CdPbSi<sub>2</sub>O<sub>7</sub> [C2, No. 5] by revPBE → conduction-band effective mass 0.35 m_e
AsAl<sub>2</sub>BN<sub>4</sub> [Pm, No. 6] by PET-OMat-S (machine-learned potential) → formation energy -0.5 eV/atom
Zr<sub>2</sub>N<sub>2</sub>O [P1, No. 1], uniaxial strain ε = -4.5% along [001] by DFT (PBE) → mean atomic volume 13 Å³ per atom
Ti<sub>2</sub>HfO<sub>5</sub> [Cm, No. 8] by r2SCAN meta-GGA → mean atomic volume 12 Å³ per atom
wurtzite InAs [P63mc], +2% uniaxial strain along [1-100] by GFN1-xTB (tight binding) → energy relative to the unstrained structure 1.557 meV per atom, applied uniaxial stress (σ > 0 for tension) 0.890 GPa
ordered ZrSi<sub>0.75</sub>Ge<sub>0.25</sub> [P2/m, No. 10] by SCAN → electronic DOS in a window of about ±0.2 eV centered on the Fermi energy 0.377 states/eV per atom
AlSc<sub>2</sub>N<sub>3</sub> [P-3m1, No. 164] by DFT (PBE) → lattice parameter a 3.105 Å, lattice constant c 7.554 Å, ρ 4.184 g/cm3, average nearest-neighbor distance ⟨d<sub>NN</sub>⟩ 2.174 Å
LaBiAl<sub>2</sub>O<sub>6</sub> [R32, No. 155], (0001) biaxial strain, ε<sub>∥</sub> = +2%, ε<sub>⊥</sub> = 0 by r2SCAN meta-GGA → average nearest-neighbor distance ⟨d<sub>NN</sub>⟩ 2.040 Å, d<sub>min</sub>(Bi–first shell) 2.425 Å, first-shell Bi bond distance (max.) 2.425 Å
Bi<sub>3</sub>VNbO<sub>9</sub> [P2<sub>1</sub>, No. 4] by r2SCAN meta-GGA → magnetic moment per atom 0.1 μB/atom
LiIrGa<sub>2</sub> [Fm-3m, No. 225] by DFT (PBEsol) → mean atomic volume 14 Å³ per atom; vs lab value: volume 13.53 Å³/atom (diffraction)
HfPtS<sub>4</sub> [P2/m, No. 10] by rev-vdW-DF2 → computed E<sub>gap</sub> 0.7 eV
Mg3SeTe2 [P3m1] by DFT-LDA → formation energy -1.0 eV/atom
Ti<sub>3</sub>NiSi<sub>4</sub> [Pm, No. 6], at 7.5 GPa by PET-OMat-S (machine-learned potential) → mean atomic volume 13 Å³ per atom
NiCdO<sub>4</sub> [Imma, No. 74], at 9 GPa by DFT-LDA → electronic DOS in a window of about ±0.4 eV centered on the Fermi energy 0.235 states/eV per atom
Ga<sub>2</sub>Al<sub>2</sub>SnO<sub>8</sub> [C2/m, No. 12], under biaxial strain of +2% in the (100) plane by PET-OMat-S (machine-learned potential) → mean atomic volume 12 Å³ per atom
ordered Ga<sub>0.8</sub>Al<sub>0.2</sub>As [Imm2, No. 44], uniaxial strain ε = +0.75% along [010] by PBE0@PBE → computed E<sub>g</sub>^dir 2.028 eV; vs lab value: Ga0.8Al0.2As (alloy, F-43m): band gap 1.76 eV (film, low temperature, -400 mV bias, photocurrent onset)